First-principles data

Formula, Symmetry, System, Theory, Mean atomic volume [Å^3/atom], measured
W2MoSe4Te2, P3m1, -0.75% biaxial strain in the (0001) plane, r²SCAN+D3(BJ), 22.4, -
Ba3Bi2C7, "I4/mmm, no. 139", -, MACE-MPA-0 (machine-learned potential), 20.8, -
Zr5TaSi4, P4/m, -, r2SCAN, 18.2, -
Mo3PtB4, Pmmm, +1% uniaxial strain along [100], PET-OMat-S (machine-learned potential), 10.5, -
C29H23OP, Cc, at 0.5 GPa, PET-OMAD-S+D3(BJ) (machine-learned potential), 9.3, "C29H23OP (Cc) at ambient pressure: volume 10.57 Å³/atom (273 K, diffraction)"
Sr2Au2PAs, P-6m2, +2.4% uniaxial strain along [11-20], GAM, 25.7, -
TaCu3Al, "Cmcm, no. 63", -, HSE06, 13.6, -
PbCd2ZnSe4, "Cm, no. 8", +1.6% biaxial strain in the (010) plane, MACE-MPA-0 (machine-learned potential), 30.9, -
NbSe2, P42/mnm, -, HSE06, 23.1, NbSe2 (P-6m2): volume 21.56 Å³/atom (diffraction)
TlSe-type In0.5Ga0.5Te, "I4/mcm, no. 140", -, MACE-MPA-0 (machine-learned potential), 31.4, -
chlorine (Cl), "I4/m, no. 87", -, PBEsol+D3(BJ), 26.2, "Cl (Cmce): volume 29.12 Å³/atom (160 K, diffraction)"
CuAl6, "I4/mmm, no. 139", -1.5% biaxial strain in the (001) plane, r2SCAN, 14.9, -
KSbSeTe, "R3m, no. 160", -, LDA, 30.9, -
PbSiGe6, "I-4, no. 82", -, r2SCAN, 24.3, -
CuIn2Bi, R3m, at 6 GPa, r2SCAN, 22.7, -
La2Ni4Sb2CN, "C2/m, no. 12", -, PBEsol, 16.1, -
Ca4RhAl3, "Pmm2, no. 25", -, r2SCAN, 26.8, -
Ta5Se4, I4/m, -, r²SCAN+D3(BJ), 18.2, -
potassium uranate (K2UO4), "I4/mmm, no. 139", +1% biaxial strain in the (100) plane, PBEsol, 17.8, unstrained K2UO4 (I4/mmm): volume 17.62 Å³/atom (diffraction)
Ba5V5O14, P-3m1, +1.5% biaxial strain in the (0001) plane, PET-OMat-S (machine-learned potential), 15.5, -
MoPt3, "P63/mmc, no. 194", -, MEAM (force field), 14.8, -
greenockite (cadmium sulfide), -, -, Stillinger-Weber (force field), 24.8, volume 25.12 Å³/atom (diffraction)
K2SiAsP, "Ima2, no. 46", -1.6% uniaxial strain along [001], PBEsol, 27.6, -
Nb2Au, "C2/m, no. 12", -, HSE06, 17.7, -